{"formula": "UGe3", "sg": "Pm-3m", "xc": "PET-MAD-S 1.6 (machine-learned potential)", "volume [Å³ per atom]": 18, "experiment": "volume 18.60 Å³/atom (diffraction)"}
{"formula": "Al3As2Sb", "sg": "P1", "xc": "DFT-PBEsol", "lattice constant a [Å]": 4.134, "lattice constant b [Å]": 7.156, "lattice constant c [Å]": 10.92}
{"formula": "BaSrTiSnO6", "sg": "F-43m", "xc": "DFT (LDA)", "remark": "doubtful", "hole mass (harmonic mean over directions) [m_e]": 1.080}
{"formula": "Ti7TaC4", "sg": "R3m", "case": "Nb substituting for Ta, 1 in 4", "xc": "DFT-PBEsol", "density of states within about 0.4 eV of the Fermi level [states/eV per atom]": 0.572}
{"formula": "Mg2ZrSnO6", "sg": "R3", "xc": "DFT-HSE06", "calculated widest gap near the Fermi level [eV]": 5.807, "calculated gap between filled and empty levels [eV]": 5.807}
{"formula": "scheelite-type strontium molybdate", "sg": "I41/a", "xc": "rVV10+U", "electron effective mass [electron masses]": 2.67}
{"formula": "TiCoAl", "sg": "Cmcm", "xc": "HSE12", "density of states within about 0.2 eV of the Fermi level [states/eV per atom]": 0.201}
{"formula": "Zr2PtGe2", "sg": "C2/m", "xc": "vdW-DF-cx", "calculated band gap [eV]": 0.0}
{"formula": "TiAl2", "sg": "I41/amd", "case": "Ni substituting for Al (next to 8 Al and 4 Ti), 1 in 16", "xc": "DFT-PBEsol", "density of states within about 0.4 eV of the Fermi level [states/eV per atom]": 0.498}
{"formula": "Y8As4P3S", "sg": "R-3m", "case": "C incorporated on the P sublattice (C(P)), 1 in 6", "xc": "r2SCAN+SOC", "density of states within about 0.4 eV of the Fermi level [states/eV per atom]": 0.117}
{"formula": "NbIr4Al5", "sg": "P4/mmm", "case": "Ge substituting for Al (site 3 of 3), 1 in 20", "xc": "DFT-r2SCAN", "lattice constant a [Å]": 2.956, "lattice constant c [Å]": 16.14, "mean distance from the doped site to its 8 nearest neighbours [Å]": 2.588, "change in volume per atom [%]": 0.383}
{"formula": "Hf2Zr4S3", "sg": "P-1", "xc": "DFT-r2SCAN", "formation energy [eV per atom]": -1.2}
{"formula": "Sr2FeCoN4", "sg": "Cmc21", "xc": "DFT-r2SCAN", "calculated band gap [eV]": 0.0}
{"formula": "wurtz-stannite Ag2CdSiS4", "case": "Mg incorporated on the Ag sublattice (Mg(Ag)), 1 in 8", "xc": "DFT-r2SCAN", "lattice constant a [Å]": 7.860, "lattice constant b [Å]": 6.960, "lattice constant c [Å]": 6.585, "mean distance from the doped site to its 4 nearest neighbours [Å]": 2.482, "change in volume per atom [%]": 1.221}
{"formula": "Mg2Cd2Hg4TeSe7", "sg": "I4mm", "xc": "DFT-r2SCAN", "remark": "doubtful: the cell and its end members may not have kept one structure", "energy of mixing from MgCdHg2Te4 and MgCdHg2Se4 in the P4mm structure [meV/atom]": 28.87}
{"formula": "Hf4Nb2Al3C3", "sg": "C2/c", "case": "neutral C vacancy (V(C)) (site 2 of 2), 24-atom cell, from the pure elements", "xc": "optB88-vdW", "remark": "doubtful: it includes the strain energy of another functional's geometry", "formation energy [eV]": 3.5}
{"formula": "Sc2PbZrO6", "sg": "R3", "case": "neutral O vacancy (V(O)) (site 1 of 2), 30-atom cell", "xc": "DFT-HSE06", "mean outward shift of the defect site's first shell of neighbours [Å]": 0.145, "largest shift of a host atom [Å]": 0.391}
{"formula": "Ti4RuPd(101) slab", "sg": "P4/mmm", "case": "5.8 Å film", "xc": "WC", "calculated band gap [eV]": 0.0}
{"formula": "Al4Zr2C5", "sg": "R-3m", "case": "Pt substituting for Al (site 2 of 2), 6.25% Pt", "xc": "DFT-HSE06", "density of states within about 0.4 eV of the Fermi level [states/eV per atom]": 0.123}
{"formula": "ErAuSn(10-10) slab", "sg": "P63mc", "case": "4.0 Å film", "xc": "DFT-r2SCAN", "work function [eV]": 4.2}
{"formula": "HfAu4", "sg": "Fmmm", "xc": "DFT (LDA)", "density of states within about 0.4 eV of the Fermi level [states/eV per atom]": 0.393}
{"formula": "Zn3Se2Te", "sg": "P63mc", "case": "S incorporated on the Te sublattice (S(Te)), 16.7% S", "xc": "DFT-HSE06", "remark": "doubtful: differences from other cells or methods may come from unequal k-meshes, smearings or other settings", "calculated widest gap near the Fermi level [eV]": 1.501, "calculated gap between filled and empty levels [eV]": 1.501}
{"formula": "NaHg5S6", "sg": "P1", "case": "close pair", "xc": "rVV10", "calculated widest gap near the Fermi level [eV]": 0.740, "calculated gap between filled and empty levels [eV]": 0.000}
{"formula": "Ru2PtNi", "sg": "R3m", "case": "(11-20) surface, 4.0 Å film", "xc": "SevenNet-0 (machine-learned potential)", "surface energy [J/m²]": 2.5}